Formula & Space group & Case & measured & Method & Average volume per atom [Å³ per atom] \\
\hline
monoclinic NiTi & - & -1% uniaxial strain along [100] & unstrained NiTi (P21/m): volume = 13.73 Å³/atom (diffraction) & PET-OMAD-S (machine-learned potential) & 13 \\
ZrO2 & C2/m & - & ZrO2 (P21/c): volume = 11.88 Å³/atom (diffraction) & r²SCAN+rVV10+SOC & 15 \\
SrCaAgSb & F$\bar{4}$3m & - & - & MACE-MPA-0 (machine-learned potential) & 30 \\
Y2HfNbSi2 & P-4m2 & - & - & OFR2 & 21 \\
LaBi$_{2}$O$_{4}$Br & P4/mmm & - & - & r²SCAN+D3(BJ) & 18 \\
Tl$_{2}$H$_{2}$TeSe & P$\bar{1}$ & - & - & r²SCAN+D3(BJ) & 28 \\
Cd$_{2}$Sn$_{3}$O$_{8}$ & C2/m & at 3 GPa & - & r2SCAN & 13 \\
GaAl$_{5}$N$_{5}$P & P3m1 & +2% biaxial strain in the (0001) plane & - & r2SCAN & 12 \\